Computed values

HfSe6SnZr, two-dimensional (2D) nanosheet, biaxial strain ε∥ = +4.5% by LDA → calculated smallest direct gap 0.765 eV
Al2As2BiIn (P3m1) by LDA → lowest optical phonon at the zone centre (negative if imaginary) 27.11 cm⁻¹
Mg2O3Zn (P-3m1), [0001] axis strained uniaxially by -1% by GW (G0W0@PBE) → calculated smallest direct gap 5.199 eV
Os (osmium) (P6_3/mmc) by r2SCAN → volume 14.0 Å³/atom; vs measured: volume 13.98 Å³/atom (diffraction)
AuCuSn8 (C222), [100] axis strained uniaxially by +2% by optB88-vdW → volume 27.3 Å³/atom
rhombohedral potassium niobate (R3m) by PBEsol → calculated band gap 2.13 eV
CHfNW (P3m1) by SevenNet-l3i5 (machine-learned potential) → elastic constant C44 115.6 GPa, Poisson's ratio (Hill average) 0.349, longitudinal speed of sound in a polycrystal 5.590 km/s, transverse speed of sound in a polycrystal 2.690 km/s, elastic Debye temperature 403.4 K
Cd4Se3S (Pm-3m) by rSCAN (remark: doubtful) → density of states within about 0.2 eV of the Fermi level 0.042 states/eV per atom
Al4Ga2N3Sb3 (P3m1), at a pressure of 0.5 GPa by r2SCAN → calculated band gap 0.00 eV
Ge2Pb3Sn (P3m1) by PET-OMAD-S (machine-learned potential) → bulk modulus 37 GPa
LaGaO3 (Pm-3m), at 2 GPa by MACE-MPA-0 (machine-learned potential) (remark: without LO-TO splitting) → highest zone-center phonon frequency 624 cm-1
CaCrO6Y2 (R-3), -3% (0001) biaxial strain by AM05 → calculated band gap 0.00 eV
Ta2NbMoSe8 (Imm2), +1.2% biaxial strain in the (010) plane by PBE+D3(BJ) → longest distance from Mo to its first shell of neighbours 2.559 Å, strain normal to the (010) plane -0.415 %
B6N5P (P-62m) by HSE06@PBE → calculated band gap 1.87 eV
BaO (barium oxide) (P4/nmm) by PBE+D3(BJ) → calculated smallest direct gap 3.582 eV; vs measured: BaO (NaCl type, Fm-3m): smallest direct gap 3.98 eV (single crystal, 2 K, direct gap at X point)
maldonite (Au2Bi) by LAK → calculated band gap 0.00 eV; vs measured: band gap 0 eV (a metal, no gap)